Calculated properties

Compound & Space group & System & expt. & Method & Result \\
\hline
Ga6ZnMg5 & Immm & indium atom occupying a magnesium lattice site (site 1 of 3), on 1 of 15 sublattice sites & - & DFT (r2SCAN) & length of lattice vector a 4.211 angstrom; lattice parameter b 8.143 angstrom; c-axis length 12.71 angstrom; avg. dopant–NN distance (12 neighbors) 2.994 angstrom; change in cell volume per atom 0.978 % \\
marcasite-type ruthenium dinitride & - & - & a = 4.073, b = 4.888, c = 2.707 Å (on the paper's own axes) & DFT (r2SCAN) & length of lattice vector a 4.071 angstrom; lattice parameter b 4.891 angstrom; c-axis length 2.711 angstrom; mass density 7.941 g/cm3; average nearest-neighbour interatomic distance 1.578 angstrom; average N nearest-neighbor distance 1.337 angstrom \\
xilingolite (Bi2Pb3S6) & - & aluminum atom occupying a lead lattice site (site 3 of 3), doped with 8.33% aluminum & - & DFT (r2SCAN) & length of lattice vector a 13.46 angstrom; lattice parameter b 4.161 angstrom; c-axis length 20.79 angstrom; change in cell volume per atom -1.120 % \\
Cu5Co5Ru2 & P3m1 & nickel atom occupying a copper lattice site (site 3 of 5), doped with 6.67% nickel & - & DFT (PBEsol) & length of lattice vector a 2.542 angstrom; c-axis length 24.41 angstrom; avg. dopant–NN distance (12 neighbors) 2.524 angstrom; change in cell volume per atom -0.193 % \\
Rb2CuF5 & P4/mmm & - & - & DFT (r2SCAN) & length of lattice vector a 6.173 angstrom; c-axis length 3.838 angstrom \\
TiS2I2 & - & chlorine atom occupying a sulfur lattice site (site 1 of 2) in a sheet, on 1 of 12 sublattice sites & - & DFT (r2SCAN) & length of lattice vector a 7.158 angstrom; lattice parameter b 11.83 angstrom; out-of-plane distance between the outermost atoms 5.229 angstrom; average distance from the impurity site to its closest neighbour 2.087 angstrom; relative change in area per atom -0.967 % \\
molybdenum trioxide-II & - & - & a = 3.954, b = 3.687, c = 7.095 Å (on the paper's own axes) & r²SCAN+rVV10 & length of lattice vector a 3.906 angstrom; lattice parameter b 3.677 angstrom; c-axis length 7.076 angstrom; β angle of the conventional unit cell 103.6 deg \\
Hf3B2Bi & P63/mmc & - & - & DFT (r2SCAN) & length of lattice vector a 3.486 angstrom; c-axis length 20.02 angstrom \\
NbNa3S2Se2 & Fmm2 & antimony atom occupying a selenium lattice site, on 1 of 8 sublattice sites & - & DFT (PBEsol) & length of lattice vector a 9.314 angstrom; lattice parameter b 11.00 angstrom; c-axis length 7.571 angstrom; average distance from the impurity site to its closest neighbour 2.690 angstrom; change in cell volume per atom 2.051 % \\
ZrHfCTe & P-3m1 & titanium atom occupying a hafnium lattice site, on 1 of 8 sublattice sites & - & DFT (r2SCAN) & length of lattice vector a 3.532 angstrom; c-axis length 13.15 angstrom; avg. dopant–NN distance (3 neighbors) 2.294 angstrom; change in cell volume per atom -0.725 % \\
Ag3Au2 & I4/mmm & nickel atom occupying a silver lattice site (next to 4 Ag and 8 Au), on 1 of 15 sublattice sites & - & DFT (r2SCAN) & length of lattice vector a 2.880 angstrom; c-axis length 20.58 angstrom; avg. dopant–NN distance (12 neighbors) 2.835 angstrom; change in cell volume per atom -1.502 % \\
K2NiF4-type VSr2O4 & - & potassium atom occupying a vanadium lattice site, on 1 of 5 sublattice sites & - & DFT (PBEsol) & length of lattice vector a 3.979 angstrom; c-axis length 12.37 angstrom; avg. dopant–NN distance (6 neighbors) 2.346 angstrom; change in cell volume per atom 9.228 % \\
BiAu & - & film, in (001) orientation,, ~12 Å thick & - & DFT (PBEsol) & length of lattice vector a 5.825 angstrom; lattice parameter b 5.825 angstrom; average nearest-neighbour interatomic distance 2.837 angstrom; out-of-plane distance between the outermost atoms 8.707 angstrom \\
In5Al3As2Sb6 & Pm & - & - & DFT (r2SCAN) & length of lattice vector a 8.965 angstrom; lattice parameter b 4.451 angstrom; c-axis length 12.48 angstrom \\
MoNb5Ti2 & I4/mmm & - & - & DFT (r2SCAN) & length of lattice vector a 4.599 angstrom; c-axis length 13.18 angstrom; mass density 7.816 g/cm3; average nearest-neighbour interatomic distance 2.809 angstrom; smallest interatomic separation 2.791 angstrom \\
Al2PSb & I-42d & - & - & hybrid DFT (HSE06) & length of lattice vector a 5.822 angstrom; c-axis length 11.55 angstrom; mass density 3.505 g/cm3; average nearest-neighbour interatomic distance 2.458 angstrom; smallest interatomic separation 2.394 angstrom \\
palmierite-type barium orthovanadate & - & tellurium atom occupying a vanadium lattice site, doped with 25% tellurium & - & DFT (r2SCAN) & length of lattice vector a 5.869 angstrom; c-axis length 21.23 angstrom; avg. dopant–NN distance (4 neighbors) 1.902 angstrom; change in cell volume per atom 3.408 % \\
lithium orthoniobate & I-43m & - & a = 8.412 Å (295 K, diffraction) & DFT (r2SCAN) & length of lattice vector a 8.396 angstrom \\
Ga2ZnPdSc4 & - & film, in (11-20) orientation,, t_film ≈ 9 Å, surface ∥ parent {110}_cubic & - & DFT (PBEsol) & length of lattice vector a 8.076 angstrom; lattice parameter b 8.088 angstrom; average nearest-neighbour interatomic distance 2.754 angstrom; out-of-plane distance between the outermost atoms 7.269 angstrom \\
MoTaS3Te & Pm & nitrogen atom occupying a sulfur lattice site (site 1 of 6), on 1 of 12 sublattice sites & - & r²SCAN+D3(BJ) & length of lattice vector a 5.716 angstrom; lattice parameter b 3.270 angstrom; c-axis length 13.20 angstrom; avg. dopant–NN distance (3 neighbors) 1.997 angstrom; change in cell volume per atom -1.121 % \\
H3OBr & - & two-dimensional (2D) nanosheet & - & hybrid DFT (HSE06) & length of lattice vector a 5.020 angstrom; out-of-plane distance between the outermost atoms 1.040 angstrom \\
ZnAgTe2 & - & film, in (110) orientation,, ~9 Å thick & - & DFT (PBEsol) & length of lattice vector a 7.444 angstrom; lattice parameter b 7.444 angstrom; average nearest-neighbour interatomic distance 2.601 angstrom; out-of-plane distance between the outermost atoms 7.198 angstrom \\
Bi2O2Te & I4/mmm & Lu substituting for Bi, 1 in 10 & - & DFT (r2SCAN) & length of lattice vector a 3.976 angstrom; c-axis length 12.74 angstrom; avg. dopant–NN distance (4 neighbors) 2.227 angstrom; change in cell volume per atom -1.064 % \\
In2PdIrBa & Cmme & - & - & DFT (r2SCAN) & length of lattice vector a 6.701 angstrom; lattice parameter b 6.703 angstrom; c-axis length 10.74 angstrom \\
Bi3PS3 & P21/m & - & - & DFT (r2SCAN) & length of lattice vector a 8.224 angstrom; lattice parameter b 4.085 angstrom; c-axis length 11.61 angstrom \\
AuRhLa3 & - & film, in (110) orientation,, approximately 12 Å thick, indexed in the unit cell of the ordered structure & - & DFT (PBEsol) & length of lattice vector a 6.931 angstrom; lattice parameter b 10.58 angstrom; average nearest-neighbour interatomic distance 2.790 angstrom; out-of-plane distance between the outermost atoms 10.11 angstrom \\
CuTiHf & P4/mmm & tantalum atom occupying a hafnium lattice site, on 1 of 8 sublattice sites & - & DFT (r2SCAN) & length of lattice vector a 3.057 angstrom; c-axis length 10.74 angstrom; avg. dopant–NN distance (12 neighbors) 2.886 angstrom; change in cell volume per atom -0.916 % \\
SnTi2Mg & P4/mmm & lead atom occupying a magnesium lattice site, on 1 of 8 sublattice sites & - & DFT (r2SCAN) & length of lattice vector a 4.186 angstrom; c-axis length 4.293 angstrom; avg. dopant–NN distance (12 neighbors) 3.013 angstrom; change in cell volume per atom 0.847 % \\
BiMg2Li2As & P-4m2 & - & - & DFT (r2SCAN) & length of lattice vector a 4.555 angstrom; c-axis length 6.500 angstrom \\
Au2Tl2ThTe4 & C2/m & cadmium atom occupying a thallium lattice site, on 1 of 8 sublattice sites & - & DFT (PBEsol) & length of lattice vector a 16.89 angstrom; lattice parameter b 4.521 angstrom; c-axis length 8.400 angstrom; change in cell volume per atom -0.298 % \\
Mo17SrC18 & R3m & - & - & DFT (r2SCAN) & length of lattice vector a 8.844 angstrom; c-axis length 17.03 angstrom \\
ZnBa2O3 & C2/c & bismuth atom occupying a zinc lattice site, on 1 of 4 sublattice sites & - & DFT (r2SCAN) & length of lattice vector a 6.055 angstrom; lattice parameter b 11.55 angstrom; c-axis length 12.73 angstrom; avg. dopant–NN distance (4 neighbors) 2.323 angstrom; change in cell volume per atom 6.274 % \\